First-principles data

r²SCAN run on FeGe3Mn4 [P-31m] finished: r²SCAN-calculated μ_0M_s = 1.58 T
r²SCAN run on B2FeRh2Ru3Ti2 [P2/m] finished: B0 = 252 GPa
r²SCAN run on CdAlSbTe [R3m] finished: B0 = 47 GPa
HSE06 run on Ba3(BO3)As [P63/mmc] finished: theoretical band gap = 2.29 eV
r²SCAN run on Ag2GeMgO4 [I-4] finished: magnetic moment = 0.00 μ_B/atom
r²SCAN run on CaH8La3(221) [Pm-3m] finished: E_surf = 0.74 J/m2
r²SCAN run on CuLiTe [F-43m] finished: energy of the ZrBeSi-type phase relative to this phase = 81 meV/atom
HSE06 run on marcasite-type As2Os finished: theoretical smallest direct band-gap energy Eg,dir = 1.63 eV, ρ_calc = 11.22 g/cc, E_hull (compound itself excluded from the hull) = -231 meV/atom; vs observed: density 11.191 g/cm³ (loellingite)
r²SCAN run on CaLaMgTaO6 [Pc], (010) surface finished: E_surf = 1.35 J/m2
r²SCAN run on Al2C3Th2 [Pnnm] finished: mean atomic volume = 15.8 Å3/atom
r²SCAN run on Ta5Ga2C3 [R-3m] finished: formation enthalpy = -0.61 eV/atom
r²SCAN run on Cu2Ta(10-10) [P6/mmm] finished: electron work function = 5.16 eV
HSE06 run on periclase (MgO) finished: theoretical smallest direct band-gap energy Eg,dir = 6.61 eV; vs observed: band gap 7.8 eV (direct)
r²SCAN run on GeS4Sc5 [I4/m] finished: shear modulus = 63 GPa, Young's modulus E = 156 GPa
r²SCANh run on CrO4Ti [I4_1md] finished: theoretical smallest direct band-gap energy Eg,dir = 0.77 eV, ρ_calc = 4.62 g/cc, E_hull (compound itself excluded from the hull) = 49 meV/atom
derived from DFT (r²SCAN) run on CdHg2S4Zn [I-42m] finished: r²SCAN bandgap before the G₀W₀ correction = 0.80 eV
r²SCAN run on Cu4Ge4Sr3 [Immm] finished: magnetic moment = 0.00 μ_B/atom
r²SCAN+rVV10 run on chalcopyrite As2CdSi(110) [I-42d] finished: ionisation energy = 5.45 eV
r²SCAN run on LaIr3Ge2 [P6/mmm] finished: mean atomic volume = 17.7 Å3/atom
r²SCAN run on face-centered cubic Co finished: mean atomic volume = 10.8 Å3/atom; vs observed: volume 11.13 Å³/atom (diffraction)
r²SCAN run on Al6Cu6Mg [Immm], Li(i) center finished: Li–host binding energy for a single guest atom = -1.69 eV, voltage on addition of one Li atom = -1.69 V, relaxation volume of one Li interstitial = 14.4 Å3, M_tot(host cell + one Li atom) − M_tot(host cell) = 0.00 Bohr magnetons
the RPA on a reaction (on r²SCAN's orbitals) run on Bi2MgTe4 [R-3m] finished: random-phase approximation (RPA) energy to liberate solid tellurium = 0.33 eV per Te atom
r²SCAN run on Rh3Sn [P63/mmc] finished: shear modulus = 82 GPa, Young's modulus E = 218 GPa
r²SCAN run on GaPSZn [Pmm2] finished: mean atomic volume = 20.1 Å3/atom
r²SCAN+rVV10 run on Au4F5Li(310) [I4] (remark: perhaps lowered by a distortion) finished: E_surf = 0.45 J/m2
a learned potential, in random cells that it relaxed and DFT didn't run on Ti2TcCo [Fm-3m], pair: Co Tc finished: chemical ordering energy from an ML potential on its own optimized structures, without DFT reoptimization = 23 meV/atom
r²SCAN run on CoNiS4 [P2_1/c] finished: max. atomic moment = 1.27 Bohr magnetons, magnetisation μ0M = 0.13 T, abs((N_↑ − N_↓)/(N_↑ + N_↓)) at EF = 100 %, lowest energy among non-FM spin configurations, referenced to FM = -24 meV per magnetic atom
r²SCAN+rVV10 run on Ag2Cl3K [P-3m1] finished: formation enthalpy = -1.19 eV/atom
r²SCAN run on epsilon-Al8Fe5(110) finished: electron work function = 4.37 eV
DD-r²SCANH with spin-orbit coupling run on ZnAlON [Pmc21] finished: DD-r²SCANH Eg(min. direct) − Eg(fundamental) = 0.44 eV
derived from the RPA on formation and cohesion (on r²SCAN's orbitals) run on H4HfV [P4/mmm] finished: formation energy per hydrogen atom in the random phase approximation = -0.405 eV
HSE06 run on defect chalcopyrite Ga2HgS4 finished: theoretical smallest direct band-gap energy Eg,dir = 2.66 eV; vs observed: smallest direct gap 2.84 eV